Sc$_{4}$GeSe$_{3}$ (space group I4/mmm, #139) was studied in r2SCAN+rVV10, where its atomic volume equals 20.3 Å³/atom.
half-Heusler RhTiSb (space group F$\bar{4}$3m, #216) was studied in r2SCAN, where its magnetic moment equals 0.00 Bohr magnetons per atom.
Within derived from DFT (r2SCAN), Sc$_{2}$Sr$_{2}$O$_{5}$ (space group C2/m, #12) is found to have a starting DFT (r2SCAN) gap for G0W0 of 4.14 eV.
Ta$_{2}$HfB$_{4}$ (112) (space group Immm, #71) was studied in r2SCAN, where its surface energy σ equals 3.17 J/m².
Within HSE06, wurtz-kesterite ZnAg$_{2}$SiS$_{4}$ is found to have a calculated E$_{gap}$ of 2.96 eV. As measured, it has an optical gap of 3.28 eV (at an unstated temperature, by diffuse reflectance spectroscopy).
Y2O2Te (space group I4/mmm) was studied in HSE06, where its calculated direct band gap equals 3.06 eV.
Nb$_{6}$Mn$_{3}$O$_{11}$ (space group P$\bar{3}$m1, #164) was studied in r2SCAN+U, where its elastic shear modulus equals 77 GPa and its elastic modulus equals 203 GPa.
Zn$_{5}$TeSe$_{4}$ (space group I$\bar{4}$m2, #119) was studied in a fit to the RPA's screening (on r2SCAN's bands), where its reciprocal screening length equals 1.21 Å⁻¹.
Hf$_{3}$GaN$_{2}$ (space group R3m, #160) was studied in r2SCAN, where its ΔH$_{f}$ equals -1.31 eV atom⁻¹.
Within r2SCAN, fluorite-type CoSi2 (space group Fm-3m) is found to have an elastic shear modulus of 80 GPa and an elastic modulus of 212 GPa. As measured, it has a Young's modulus of 160 GPa.
MoCaB$_{3}$ (space group P2$_{1}$/m, #11) was studied in r2SCAN, where its calculated density equals 4.86 g/cm^3, its formation energy with respect to competing phases equals 4 meV/atom, its cohesive energy of the solid equals 5.70 eV atom⁻¹ and its electronic density of states at the Fermi level N(E$_{F}$) equals 0.24 per eV per atom.
HfTaFe4 (space group P-3m1) was studied in r2SCAN, where its largest local moment equals 2.58 Bohr magnetons, its spontaneous magnetization equals 1.10 T, its Fermi-level spin polarization magnitude equals 31 % and its min(E$_{non}$-FM) − E$_{FM}$ equals 21 meV per magnetic atom.